When Ti substituting for Sc (Ti_Sc) (8-fold site) in Sc5Si3 (space group No. 193) (10% Ti-doped) is calculated with DFT-r2SCAN (remark: doubtful: the average over energy may be far from the value at the Fermi level itself, and can even change the other way), the D(E) averaged from about 0.4 eV below to about 0.4 eV above EF is 0.672 states/eV per atom. We ran PET-OMat-S (machine-learned potential) on VMnN (space group No. 109) (remark: without LO-TO splitting) and found that its highest optical phonon frequency at Γ is 644 cm⁻¹. When a neutral W vacancy (site 1 of 2) in TaW2MoSe8 (space group Pmm2) (24-atom cell, from the pure elements) is calculated with DFT-PBE (remark: doubtful: it includes the strain energy of another functional's geometry), the defect formation enthalpy ΔHf is 2.93 eV. We ran PBE+D3(BJ) on the B2 AuMg(110) surface (18.4 Å slab) (remark: doubtful: it includes the strain energy of another functional's geometry) and found that its γ_surf is 1.31 J m-2. When the HfO2(100) surface (space group No. 137) (3.6 Å slab) is calculated with rVV10, the computed band gap Eg is 3.79 eV. Experiment gives bulk HfO2 (phase not stated) a band gap of 5.8 eV (approximate). When a neutral Te vacancy defect (v_Te) in Hf3S2Se3Te (space group No. 156) (relative to the pure elements, supercell of 36 atoms) is calculated with PET-OMat-S (machine-learned potential) (remark: doubtful: it includes the strain energy of another functional's geometry), the defect formation enthalpy ΔHf is 2.14 eV. We ran DFT (LDA) on the (11-20) surface of HgSiN2 (space group P3m1) (4.7 Å film) (remark: doubtful: it includes the strain energy of another functional's geometry) and found that its γ_surf is 0.82 J m-2. When the (100) surface of TiW (space group Cmmm) (6.3 Å film) is calculated with DFT-PBEsol, the γ_surf is 3.01 J m-2. We ran DFT (LDA) on Ta4MoWC2N4 (space group Cm) (remark: doubtful: it includes the strain energy of another functional's geometry) and found that its formation energy is -0.90 eV/atom. When In substituting for W (In_W) in 3R-WS2 (1 of 16 replaced) is calculated with DFT-HSE06 (remark: doubtful), the net magnetic moment of the simulation cell (spin only) is 1 μB. We ran DFT-PBE on the hexagonal NbSi2(0001) surface (6.6 Å slab) and found that its D(E) averaged from about 0.2 eV below to about 0.2 eV above EF is 0.896 states/eV per atom. We ran DFT-PBEsol on the (001) surface of Fe (space group Fm-3m) (8.5 Å film) (remark: doubtful) and found that its E_vac − EF is 5.01 eV. Measurements on Fe (Im-3m) find a work function of 4.67 eV ((001) face). We ran DFT-PBEsol on Se substituting for Sb (Se_Sb) (next to 1 Ga and 3 In) in InGaSb2 (space group No. 8) (+2% (11-20) biaxial strain ({110} of the parent cubic lattice), 1 out of 18 replaced) and found that its unit cell dimension a is 7.889 angstrom, its b-axis length is 4.396 angstrom, its unit-cell edge length c is 7.911 angstrom, its average distance from the impurity site to the 4 nearest atoms is 2.736 angstrom and its relative change in mean atomic volume is -0.297 %. We ran DFT-PBE on the RuNiSi4(101) surface (space group No. 123) (6.4 Å slab) and found that its γ_surf is 1.07 J m-2. We ran HSE06@PBE on Na3SbS4 (space group No. 217) and found that its computed band gap Eg is 3.06 eV. When a neutral S-on-Se antisite (S_Se) (site 1 of 2) in Ge4SSe2Te (space group No. 6) (calculated in a cell of 32 atoms) is calculated with rVV10, the average outward displacement of the defect's nearest neighbors is -0.091 angstrom and the largest displacement of a host atom is 0.098 angstrom. When the Cs3Rb3Cl3IBr2(100) surface (space group No. 35) (8.7 Å slab) is calculated with DFT-PBEsol, the conduction band minimum below the vacuum level is 1.37 eV. We ran DFT-r2SCAN on the pyrite-type IrO2(110) surface (6.9 Å slab) and found that its ⟨dNN⟩ is 1.931 angstrom, its film thickness measured between the outermost atomic centers is 6.478 angstrom and its shortest nearest-neighbor distance is 1.893 angstrom. We ran DFT (LDA) on HfN (space group No. 194) and found that its Fermi-level density of states is 0.269 states/eV per atom and its average Fermi velocity is 4.907 10⁵ m/s. We ran DFT-PBEsol on AuSb2 (space group No. 205) and found that its D(E) averaged from about 0.4 eV below to about 0.4 eV above EF is 0.437 states/eV per atom. When Bi substituting for Te (Bi_Te) in SnPb3TeSe3 (space group No. 8) (1 of 4 replaced) is calculated with DFT-PBE, the unit cell dimension a is 9.112 angstrom, the b-axis length is 8.949 angstrom, the unit-cell edge length c is 6.217 angstrom, the average distance from the impurity site to the 6 nearest atoms is 3.180 angstrom and the relative change in mean atomic volume is 0.657 %. We ran DFT-PBEsol on the (100) surface of VMnSi4 (space group C2/m) (7.5 Å film) (remark: doubtful) and found that its γ_surf is 2.31 J m-2. When a two-dimensional (2D) nanosheet of 6R-TaSe2 (1L) is calculated with DFT-PBE, the D(E) averaged from about 0.2 eV below to about 0.2 eV above EF is 0.608 states/eV per atom. When a neutral Na vacancy defect (v_Na) in NaSb2 (space group No. 227) (Sb-rich limit, 48-atom supercell) is calculated with DFT-PBEsol (remark: doubtful: the cell's symmetry or starting geometry may have kept it from a lower structure), the defect formation enthalpy ΔHf is 0.83 eV.